When double perovskite MgLa2GeO6 (-3% biaxial strain parallel to (0001), zero out-of-plane strain) is calculated with r²SCAN, the mean in-plane stress, positive in tension is -14.38 GPa.
When Pt7Al in Fm-3m (external pressure of 2 GPa) is calculated with r²SCAN (remark: doubtful), the density of states within about 0.2 eV of the Fermi level is 1.012 states/eV per atom.
We ran HSE on CaCo3SiGe3O12 in R-3 and found that its density is 5.861 g/cm³, its mean distance to the nearest neighbour is 1.907 Å, its lattice constant a is 10.16 Å, its lattice constant c is 6.227 Å and its mean distance from the Co site to its 4 nearest neighbours is 2.028 Å.
When 2H-gallium arsenide is calculated with LDA, the hole mass (harmonic mean over directions) is 0.090 m_e and the median energy of the optical transitions is 3.666 eV. As measured, GaAs (F-43m) has a hole mass of 0.5 m_e (298 K).
We ran PET-OMat-S (machine-learned potential) on Sr4AuCu3 in Pmm2 and found that its shear modulus (Hill average) is 15.08 GPa, its Young's modulus (Hill average) is 38.72 GPa, its Poisson's ratio (Hill average) is 0.284, its longitudinal speed of sound in a polycrystal is 3.066 km/s, its transverse speed of sound in a polycrystal is 1.685 km/s and its elastic Debye temperature is 182.3 K.
We ran GGA-PBEsol on Sr5PbSe6 in P-31m (fixed Sr5PbTe6 cell) and found that its bulk modulus is 18 GPa.
We ran rVV10 on Ni2CuSe6 in C2/m and found that its energy of formation is -0.17 eV per atom.
We ran r²SCAN on Au4Ni2Li3 in C2/m and found that its density of states within about 0.2 eV of the Fermi level is 0.434 states/eV per atom.
We ran PBEsol+DMFT on Ni4AgSe8 in F-43m and found that its calculated band gap is 0.00 eV.
When Ga5C3N in P63mc is calculated with PET-MAD-S 1.6+D3(BJ) (machine-learned potential), the volume is 12.1 Å³ per atom.
We ran GGA-PBEsol on CaPdO3 in P6_3mc and found that its energy of formation is -1.46 eV per atom.
When C13H12N2O2 in P-1 (+2.4% biaxial strain in the (001) plane) is calculated with HSE06+D3, the volume is 9.8 Å³ per atom. In experiments on unstrained C13H12N2O2 (P-1), the volume is 10.06 Å³/atom (298 K, diffraction).